{"formula": "ordered Cd0.2Zn0.8S", "sg": "R3m", "case": "(10-10)-plane biaxial strain: +2.4%", "xc": "GGA-PBE", "volume [Å³ per atom]": 21.5}
{"formula": "NbMo3N4", "sg": "P-6m2", "case": "(0001)-plane biaxial strain: +0.5%", "xc": "GGA-PBE", "volume [Å³ per atom]": 10.4}
{"formula": "Ge5C7", "sg": "P3m1", "xc": "PET-OMAD-S (machine-learned potential)", "volume [Å³ per atom]": 11.3}
{"formula": "ZrS2", "sg": "P-3m1", "xc": "optB88-vdW", "volume [Å³ per atom]": 22.6}
{"formula": "Pt4Au3", "sg": "R3m", "case": "uniaxially strained by +2% along [0001]", "xc": "DFT-LDA", "volume [Å³ per atom]": 15.7}
{"formula": "Ge3SiO8", "sg": "C2/m", "xc": "MACE-MPA-0+D3(BJ) (machine-learned potential)", "volume [Å³ per atom]": 9.1}
{"formula": "Sn2GeSi", "sg": "P3m1", "xc": "GGA-PBE", "volume [Å³ per atom]": 28.8}
{"formula": "L12 MnPt3", "sg": "Pm-3m", "lab value": "volume 14.80 Å³/atom (diffraction)", "xc": "MACE-MPA-0 (machine-learned potential)", "volume [Å³ per atom]": 15.2}
{"formula": "YBiO2Te", "sg": "I4mm", "xc": "MACE-MPA-0 (machine-learned potential)", "volume [Å³ per atom]": 20.2}
{"formula": "beta-Si3N4", "case": "uniaxially strained by -0.8% along [0001]", "lab value": "unstrained Si3N4 (P63/m): volume 10.39 Å³/atom (200 K, diffraction)", "xc": "SevenNet-l3i5 (machine-learned potential)", "volume [Å³ per atom]": 10.6}
{"formula": "Ta2O5", "sg": "Cmmm", "lab value": "Ta2O5 (Pmmm): volume 12.73 Å³/atom (diffraction)", "xc": "SevenNet-l3i5 (machine-learned potential)", "volume [Å³ per atom]": 14.2}
{"formula": "Ru4Co3", "sg": "R3", "case": "P = 10 GPa", "xc": "CHGNet 0.3.0 (machine-learned potential)", "volume [Å³ per atom]": 12.2}
{"formula": "Ga3PSb2", "sg": "Imm2", "xc": "r2SCAN+D3(BJ)-ATM", "volume [Å³ per atom]": 25.4}
{"formula": "CdHgSSe", "sg": "R3m", "case": "-3% biaxial strain in the (0001) plane", "xc": "GGA-PBEsol", "volume [Å³ per atom]": 26.0}
{"formula": "Sr2CaMoO6", "sg": "Fm-3m", "case": "P = 4.5 GPa", "lab value": "Sr2CaMoO6 (P21/c) at ambient pressure: volume 13.79 Å³/atom (diffraction)", "xc": "GGA-PBE", "volume [Å³ per atom]": 13.9}
{"formula": "Co11Pd3", "sg": "P3m1", "case": "(0001)-plane biaxial strain: -2.4%", "xc": "EAM (force field)", "volume [Å³ per atom]": 11.7}
{"formula": "Heusler MnPd2Ge", "xc": "CHGNet 0.3.0 (machine-learned potential)", "volume [Å³ per atom]": 15.2}
{"formula": "WSSe", "sg": "Cm", "case": "(100)-plane biaxial strain: +1.6%", "xc": "PET-MAD-S 1.6+D3(BJ) (machine-learned potential)", "volume [Å³ per atom]": 19.9}
{"formula": "ordered CdSe0.75Te0.25", "sg": "P3m1", "xc": "GGA-PBE", "volume [Å³ per atom]": 31.4}
{"formula": "ordered Cd0.5Zn0.5O", "sg": "P-4m2", "case": "uniaxially strained by +1.5% along [100]", "xc": "GGA-PBEsol", "volume [Å³ per atom]": 13.9}
{"formula": "TiVCl6", "sg": "P-31m", "case": "uniaxially strained by +1.6% along [0001]", "xc": "PBE+D3(BJ)", "volume [Å³ per atom]": 23.7}
{"formula": "In2GaTe3", "sg": "P-3m1", "xc": "GGA-PBEsol", "volume [Å³ per atom]": 27.4}
{"formula": "Hf3ZrC2N2", "sg": "C2/m", "case": "(001)-plane biaxial strain: -2.4%", "xc": "GGA-PBE", "volume [Å³ per atom]": 11.8}
{"formula": "FeCoNi", "sg": "P3m1", "case": "uniaxially strained by +2% along [0001]", "xc": "MEAM (force field)", "volume [Å³ per atom]": 11.4}